trigonal GeSb4Te7, +1.5% uniaxial strain along [11-20] by r2SCAN+rVV10 -> lattice constant a 4.275 Å, lattice constant c 23.92 Å, density 6.316 g/cm³, mean distance to the nearest neighbour 3.004 Å, shortest distance from Sb to its first shell of neighbours 2.990 Å, longest distance from Sb to its first shell of neighbours 3.181 Å; vs experiment: unstrained GeSb4Te7 (hexagonal, P-3m1): a = 4.21, c = 23.65 Å; unstrained GeSb4Te7 (trigonal, P-3m1): density 6.503 g/cm³ (calculated from lattice parameters)
orthorhombic WMoRu3Ag3 (Amm2), on the lattice of WMoRu3Ir3 by DFT (PBEsol) -> density of states within about 0.2 eV of the Fermi level 0.640 states/eV per atom
rhombohedral Cd2AuZn3 (R-3m) by r2SCAN meta-GGA -> density 10.01 g/cm³, mean distance to the nearest neighbour 2.747 Å, lattice constant a 5.310 Å, lattice constant c 12.59 Å, mean distance from the Cd site to its 16 nearest neighbours 3.115 Å
trigonal FeCu3Si6N6 (P-31m) by DFT-LDA -> density of states within about 0.4 eV of the Fermi level 0.692 states/eV per atom
SrPd2As2 (I4/mmm), on the lattice of SrCo2As2 by r2SCAN meta-GGA -> lowest optical phonon at the zone centre (negative if imaginary) 67.37 cm⁻¹
tetragonal Ti6Ga2C (P4/mmm), +2% uniaxial strain along [001], other dimensions held by r2SCAN meta-GGA -> mean distance to the nearest neighbour 2.433 Å, shortest distance from C to its first shell of neighbours 2.064 Å, longest distance from C to its first shell of neighbours 2.134 Å
trigonal In2Al4N3As3 (P3m1) by r2SCAN meta-GGA -> energy of formation -0.42 eV/atom
tetragonal ScZrInGa (P4mm) by SevenNet-l3i5 (machine-learned potential) (remark: doubtful: it relaxed to a cell whose proportions differ from the given one's by over 8%) -> elastic constant C44 25.90 GPa, Poisson's ratio (Hill average) 0.377, longitudinal speed of sound in a polycrystal 4.206 km/s, transverse speed of sound in a polycrystal 1.868 km/s, elastic Debye temperature 228.3 K
cubic ScCdNi4 (F-43m) by DFT (PBEsol) -> energy of formation -0.39 eV/atom
cubic Ba4O3 (P-43m) by HSE06 hybrid DFT -> volume 31.6 Å³/atom
cubic MgYPt2 (Fm-3m) by DFT (PBEsol) -> volume 18.3 Å³/atom
tetragonal HfTiMoNi (P4mm) by r2SCAN meta-GGA -> volume 15.8 Å³/atom
sinoite (Si2N2O), -0.5% uniaxial strain along [001] by rev-vdW-DF2 -> calculated band gap 4.96 eV
hexagonal delafossite ScCuO2, -3% uniaxial strain along [1-100] by DFT-LDA -> volume 12.0 Å³/atom; vs experiment: unstrained ScCuO2 (P63/mmc): volume 12.74 Å³/atom (290 K, diffraction)
monoclinic B2PSb (C2/m) by HSE12s -> volume 12.6 Å³/atom
monoclinic PbTa2O6 (C2/m) by MACE-MPA-0 (machine-learned potential) (remark: without LO-TO splitting) -> top optical phonon 805 cm-1